Computed values

formula	space group	expt.	method	max. atomic moment [Bohr magnetons]	saturation magnetization [T]	absolute spin polarisation at the Fermi level [%]	energy by which FM order is favored over the best competing order [meV per magnetic atom]
Cr3Te4	C2/m	ordered moment = 2.68 μB (monoclinic, single crystal, for Cr, 3 K, field-dependent magnetization M(H)), saturation moment per atom = 0.986 μB (monoclinic)	r²SCAN	3.57	0.66	99	30